DFT results

DFT (LDA) run on monoclinic gallium sesquisulfide (remark: the highest polar mode's) finished: frequency of the q = 0 transverse optical mode = 398 cm^-1; vs measured: Ga2S3 (γ, F-43m): zone-centre TO phonon = 9.45 THz, or 315 cm⁻¹ (298 K, infrared reflectivity)
DFT-HSE06 run on cesium lutetium selenide CsLu₇Se₁₁ (Cmce, no. 64), using the r2SCAN-rVV10 relaxed structure finished: calculated bandgap = 2.25 eV
DFT (LDA) run on orthorhombic SiS2 (Ibam) finished: lattice parameter a = 5.749 angstrom, lattice constant b = 8.648 angstrom, lattice parameter c = 5.507 angstrom; vs measured: a = 5.564 Å (structure determination, on the paper's own axes)
MS2 run on Fe3Si (Fm-3m) finished: sound velocity, longitudinal = 7.26 km s⁻¹, v_T = 4.09 km s⁻¹, T_Debye = 606 K; vs measured: Debye temperature = 477 K